DFT results

Li2ZrMoO6 (space group R3) (+1.5% shear strain between [11-20] and [0001]) was studied in PBE, where its directional harmonic mean hole mass ⟨1/mh*⟩⁻¹ equals 2.179 m_e, its strain energy equals 0.386 meV per atom and its shear stress σs equals 0.750 GPa. ordered AlP₀.₆As₀.₄ (space group #160) was studied in GFN1-xTB (tight binding), where its K0 equals 69 GPa. Within PBE, MnTe (space group Fm-3m) (+1% biaxial strain in the (111) plane) (remark: not the ground state) is found to have a density of states at the Fermi level of 0.731 states/eV per atom, a mean Fermi speed of 5.220 10⁵ m/s, a spin polarisation near the Fermi level of -33.88 %, a maximum local spin moment of 4.028 μB and an average of the two in-plane principal stresses (tension taken as positive) of 0.854 GPa. As measured, unstrained MnTe (hexagonal NiAs type, P63/mmc) has an ordered moment of 4.8 μB (for Mn, neutron diffraction). MoC (space group #194) (at p = 10 GPa) was studied in r2SCAN, where its volume per atom equals 10.2 Å3/atom. Within r2SCAN, L12 Ni₃Mn is found to have a mean density of states in a window of roughly ±0.2 eV centred on EF of 0.466 states/eV per atom, a spin polarisation near the Fermi level of -29.47 % and a maximum local spin moment of 3.542 μB. Experiment gives it an ordered moment of 3.2 μB (for Mn, ordered alloy). Within r2SCAN, CaTiO3 (space group P4mm) (on the lattice of SrTiO3) is found to have a minimum optical phonon frequency ω_min at the Γ point (imaginary modes negative) of 57.91 cm-1, an average high-frequency dielectric constant of 5.136, a n_avg (long-wavelength limit, mean over directions) of 2.266 and a refractive index difference ne − no of -0.074. As measured, unstrained CaTiO3 (Pnma) has an electronic permittivity of 6 (square of refractive index). As measured, unstrained CaTiO3 (perovskite, Pnma) has a size of the birefringence of 0.017 (at 589 nm). As measured, unstrained CaTiO3 (perovskite, orthorhombic, Pnma) has a refractive index of 2.3 (single crystal, at 589 nm, mean refractive index). Within r2SCAN+rVV10, AgIn (space group #123) (initial structure: P4/mmm) is found to have a mean density of states in a window of roughly ±0.2 eV centred on EF of 0.319 states/eV per atom and a mean Fermi speed of 12.86 10⁵ m/s. Within revPBE, Ta₂WN₃ (space group #189) is found to have a volume per atom of 11.5 Å3/atom. Within MACE-MPA-0 (machine-learned potential), zinc-blende GaAs (space group F-43m) (+3% biaxial strain in the (001) plane, other dimensions held) is found to have a minimum optical phonon frequency ω_min at the Γ point (imaginary modes negative) of 226.4 cm-1. Within PET-MAD-S 1.6 (machine-learned potential), rock-salt AgCl ((001)-plane biaxial strain: -0.5%) is found to have a volume per atom of 21.4 Å3/atom. In the lab, unstrained AgCl (Fm-3m) shows a volume of 21.33 Å³/atom (diffraction). Within PBE, ZnAl₂P₂I₂ (space group #1) is found to have a directional harmonic mean hole mass ⟨1/mh*⟩⁻¹ of 0.711 m_e and an E_rel (reference: C2 ordering, 50% unlike pairs) of 7.728 meV per atom. Within PBEsol, ordered NaAgSe₀.₅Te₀.₅ (space group #99) is found to have a shear modulus (VRH average) of 15.07 GPa, a VRH-averaged elastic modulus E of 39.79 GPa, a single-crystal elastic constant C11 of 67.38 GPa, a single-crystal elastic constant C12 of 14.60 GPa, a single-crystal elastic constant C13 of 27.69 GPa and a single-crystal elastic constant C33 of 57.77 GPa. Within PBEsol, wurtzite CdS (space group P63mc) (-1% uniaxial strain along [11-20]) (remark: without LO-TO splitting) is found to have a highest optical phonon frequency at Γ of 297 cm-1. As measured, CdS (F-43m) has a highest zone-centre phonon of 246 cm⁻¹ (film, 4.1 nm, 100 K, in situ resonant Raman). tetragonal perovskite KNbO₃ (+2.4% [100] uniaxial strain) was studied in PBEsol, where its volume per atom equals 13.0 Å3/atom. In the lab, unstrained KNbO3 (P4mm) shows a volume of 12.98 Å³/atom (diffraction). ordered Sn₀.₀₆₂₅Si₀.₄₃₇₅Ge₀.₅ (space group #115) (at p = 4 GPa) was studied in PBE, where its calculated VBM–CBM gap equals 0.25 eV. ordered In₀.₅Ga₀.₅N (space group #187) was studied in GFN1-xTB (tight binding), where its volume per atom equals 14.6 Å3/atom. Within PBE, Co₂PdPtCu₄ (space group #99) (at p = 10 GPa) is found to have a mean density of states in a window of roughly ±0.2 eV centred on EF of 0.700 states/eV per atom, a spin polarisation near the Fermi level of -48.18 % and a maximum local spin moment of 1.707 μB. GePbC₂ (space group #156) was studied in rev-vdW-DF2, where its mean density of states in a window of roughly ±0.2 eV centred on EF equals 0.272 states/eV per atom and its mean Fermi speed equals 5.294 10⁵ m/s. AlB2-type VB2 (space group P6/mmm) (-3% biaxial strain in the (0001) plane, other dimensions held) was studied in BLYP (remark: without LO-TO splitting), where its highest optical phonon frequency at Γ equals 990 cm-1. ordered Ag₃Zn₀.₅Mg₀.₅ (space group #123) was studied in LDA (remark: doubtful: it includes the strain energy of another functional's geometry), where its enthalpy of formation equals -0.07 eV per atom. CsRbTiCl₆ (space group #216) was studied in r2SCAN (remark: doubtful: it includes the strain energy of another functional's geometry), where its enthalpy of formation equals -2.11 eV per atom. Ni was studied in PBE, where its magnetic moment per atom equals 0.61 Bohr magnetons per atom. In the lab, it shows a saturation moment per atom of 0.6 μB (bulk). MnCoPd₃Fe₃ (space group #115) was studied in PBE (remark: doubtful), where its mean density of states in a window of roughly ±0.2 eV centred on EF equals 0.660 states/eV per atom, its spin polarisation near the Fermi level equals -49.68 % and its maximum local spin moment equals 3.760 μB. AlGaHfMoO₈ (space group #8) ((010)-plane biaxial strain: -2.4%) was studied in PBEsol (remark: doubtful), where its conduction-band effective mass equals 1.48 m_e. PdFe (space group P-6m2) was studied in revPBE (remark: doubtful: it includes the strain energy of another functional's geometry), where its enthalpy of formation equals 0.02 eV per atom. Within PBEsol, InGaS₃ (space group #161) ((0001)-plane biaxial strain: +1.5%) is found to have a calculated VBM–CBM gap of 0.23 eV. Experiment gives unstrained InGaS3 (P61) a band gap of 2.73 eV (imaging spectroscopic ellipsometry). Rb₂MnSe₂O₆ (space group #166) was studied in PBE+U, where its volume per atom equals 17.4 Å3/atom. RuCoNiSi₆ (space group #107) was studied in PBE, where its mean density of states in a window of roughly ±0.2 eV centred on EF equals 0.376 states/eV per atom. Within rSCAN, Rb₂ScAgBr₆ (space group #225) ((111)-plane biaxial strain: +4.5%) is found to have a calculated minimum direct band gap of 3.339 eV. Within CHGNet 0.3.0+D3(BJ) (machine-learned potential), ordered Sc₀.₅Al₀.₅N (space group #160) (at p = 1.5 GPa) is found to have a volume per atom of 12.1 Å3/atom. Within PBE+D3(BJ), GaB₅N₃P₃ (space group #38) is found to have a lattice constant a of 6.700 Å, a lattice parameter b of 8.972 Å, a cell length c of 5.192 Å, a crystal density of 2.753 g/cc, an average nearest-neighbor distance ⟨dNN⟩ of 1.619 Å and a shortest P–neighbor distance in the first coordination shell of 1.759 Å. AgGaSeTe (space group #8) (-1.6% [001] uniaxial strain) was studied in r2SCAN, where its largest Te–ligand distance in the first coordination shell equals 3.256 Å.